We ran DFT-r2SCAN on Mg₂Pd₂₁P₆ [Fm3̄m] and found that its average volume per atom is 14.9 Å3/atom. When Hg₂TeBr₃ [P2₁/c] is calculated with DFT-HSE06, the calculated energy gap is 2.71 eV. When Hg2TeBr3 (P21/c) is measured, the band gap is 2.03 eV (optical absorption edge). When MnNi5 [C2/m] is calculated with DFT-r2SCAN, the average volume per atom is 11.0 Å3/atom. We ran DFT-r2SCAN on the HfTiN(310) surface [Cmmm] and found that its E_surf is 2.21 J m⁻². We ran DFT-r2SCAN on the (001) surface of Ca2NdNbO6 [P21/c] and found that its E_surf is 1.07 J m⁻². When HfP2 [Pnma] is calculated with DFT-r2SCAN, the B0 is 137 GPa. We ran DFT-r2SCAN on B11 TiAu and found that its formation energy from the elements is -0.47 eV atom⁻¹. When Pd₃Te₂ [Cmcm] is calculated with DFT-r2SCAN, the elastic shear modulus is 28 GPa and the E is 77 GPa. When MgZr₄N₅ [I4/m] (face: (1 2 1), rich: N) is calculated with DFT-r2SCAN, the minimum surface energy among (121) terminations at the N-rich end of the chemical potential range is 2.33 J m⁻² and the work function of the energetically preferred (121) termination in the nitrogen-rich limit is 3.18 eV. When scheelite hafnium germanate is calculated with r2SCAN, of the electrons alone, at long wavelengths, the birefringence is 0.058 and the refractive index (RI) is 2.083. We ran DFT-r2SCAN on TmAl₂ [Fd3̄m] and found that its square root of the Fermi-surface average of v_F² is 4.42 10⁵ m/s, its ωp (E ∥ a) is 4.00 eV, its ωp,b is 4.00 eV and its ωp (E ∥ c) is 4.00 eV. When the Nd₂Ru₃Pd(101̄7) surface [R3̄m] is calculated with DFT-r2SCAN, the E_vac − EF is 3.24 eV. We ran DFT-HSE06 on InO(OH) [Pmn21] and found that its calculated direct band gap is 3.56 eV, its calculated electronic band gap Eg with SOC included is 3.56 eV, its mass density is 6.12 g/cm³ and its energy above the convex hull of competing phases is 6 meV per atom. Experimentally, it has an optical gap of 3.7 eV (at an unstated temperature, by diffuse reflectance, on a powder) and a density of 6.25 g/cm³ (X-ray density). When CdZnGe2As4 [I-4] is calculated with DFT-r2SCAN, the formation energy from the elements is -0.18 eV atom⁻¹. When Ti₂FeRu₃Rh₂B₂ [Pbam] is calculated with DFT-r2SCAN, the largest local moment is 3.31 μ_B, the magnetic polarization J is 0.00 T, the absolute DOS spin polarization at EF is 0.00 % and the energy of the lowest non-ferromagnetic order relative to the ferromagnetic state is -13 meV per magnetic atom. As measured, Ti2FeRu3Rh2B2 (P4/mbm) has a saturation moment per atom of 0.17 μB (5 K, at 7 T). When the MoTe(314̄0) surface [P6₃/m] is calculated with r2SCAN+rVV10, the E_surf is 0.18 J m⁻². We ran DFT-HSE06 on Ho₂V₂O₇ [Fd3̄m] (remark: 4f levels left out) and found that its calculated direct band gap is 2.35 eV. When Mn₃Ga₂Si₃O₁₂ garnet is calculated with r2SCAN+U, the formation energy from the elements is -2.57 eV atom⁻¹. When α-tetraarsenic tetrasulfide is calculated with r2SCAN+rVV10, the formation energy from the elements is -0.14 eV atom⁻¹. Experimentally, As4S4 (P21/c) has a formation enthalpy of -33.533 kcal/mol (realgar, 298 K). When LuBiS₃ [Pnma] is calculated with DFT-r2SCAN, the B0 is 41 GPa. When thortveitite (Sc2Si2O7) [C2/m] is calculated with r2SCAN+rVV10, the mass density is 3.41 g/cm³, the energy above the convex hull of competing phases is -34 meV per atom and the cohesive energy is 6.95 eV atom⁻¹. As measured, Sc2Si2O7 (C2/m) has a density of 3.39 g/cm³. We ran DFT-r2SCAN on YMg₂Ga₄ [C2/c] and found that its average volume per atom is 20.0 Å3/atom. When rock-salt lead selenide [Fm3̄m] is calculated with r2SCAN+rVV10, the average volume per atom is 29.0 Å3/atom. Experimentally, it has a volume of 28.71 Å³/atom (diffraction). We ran the study of adsorption in BEEF-vdW (on RPBE's structures) on the (0001) surface of Tb2Au2Zn15 [R-3m] and found that its BEEF-vdW uncertainty in the adsorption energy of OH is 0.30 eV, its σ_BEEF-vdW(ΔE_ads(Cl)) is 0.23 eV and its BEEF-vdW ensemble uncertainty in the adsorption energy difference between Cl and OH is 0.12 eV.